DFT results

[GGA-PBE] hafnium(IV) silicate (HfSiO4) (P6_3mc, No. 186), In-on-Hf substitution, 25% In doping: computed widest gap in the density of states around E_F = 3.494 eV, computed gap between the highest occupied and lowest unoccupied levels = 0.000 eV; vs experiment: undoped HfSiO4 (amorphous): band gap = 6.0 eV
[LDA] ordered Sn0.5Ge0.25Si0.25O2 (Cmm2, No. 35), Bi-on-Sn substitution (site 2 of 2), 1 out of 4 (remark: doubtful): computed widest gap in the density of states around E_F = 0.748 eV
[PBE+D3(BJ)] GaAl5NP2As3 (Cm, No. 8), neutral native Ga interstitial, 36-atom supercell: computed widest gap in the density of states around E_F = 0.226 eV, computed gap between the highest occupied and lowest unoccupied levels = 0.000 eV
[r²SCAN] VNbO5 (Cm, No. 8), Hf-on-Nb substitution, 1 out of 4: computed widest gap in the density of states around E_F = 1.081 eV, computed gap between the highest occupied and lowest unoccupied levels = 1.081 eV
[HSEsol] copper indium disulfide (CuInS2) (P6_3/mmc, No. 194), neutral vacancy on the S sublattice, 32-atom supercell: computed widest gap in the density of states around E_F = 1.548 eV, computed gap between the highest occupied and lowest unoccupied levels = 1.548 eV; vs experiment: undoped CuInS2 (I-42d): band gap = 1.56 eV (powder, optical transmission)
[GGA-PBE] AlInO3 (R32, No. 155), N-on-O substitution (4-fold site), 4.17% N doping: computed widest gap in the density of states around E_F = 1.220 eV, computed gap between the highest occupied and lowest unoccupied levels = 0.654 eV
[HSE06+D3(BJ)] Al4Te2SeS (P3m1), Zn substituting for Al (site 2 of 4), 1 in 16: computed widest gap in the density of states around E_F = 1.206 eV, computed gap between the highest occupied and lowest unoccupied levels = 0.000 eV
[GGA-PBEsol] ordered Sc0.5Al0.5N (P4/mmm, No. 123), neutral vacancy on the N sublattice (next to 4 Al and 2 Sc), 32-atom supercell: computed widest gap in the density of states around E_F = 0.368 eV, computed gap between the highest occupied and lowest unoccupied levels = 0.000 eV
[GGA-PBEsol] ordered GaP0.4As0.6 (R3m, No. 160): computed widest gap in the density of states around E_F = 0.822 eV, computed gap between the highest occupied and lowest unoccupied levels = 0.822 eV; vs experiment: GaP0.4As0.6 (alloy, F-43m): band gap = 1.91 eV (300 K)
[HSE] BiSbSeTe2, sheet: computed widest gap in the density of states around E_F = 1.047 eV, computed gap between the highest occupied and lowest unoccupied levels = 1.047 eV
[HSE06@PBE] β-trisilicon tetranitride: computed widest gap in the density of states around E_F = 5.880 eV, computed gap between the highest occupied and lowest unoccupied levels = 5.880 eV; vs experiment: Si3N4 (γ, spinel, Fd-3m): band gap = 5.05 eV (direct)
[PBE+D3(BJ)] ordered AlAs0.5P0.5 (P-4m2, No. 115): computed widest gap in the density of states around E_F = 1.209 eV, computed gap between the highest occupied and lowest unoccupied levels = 1.209 eV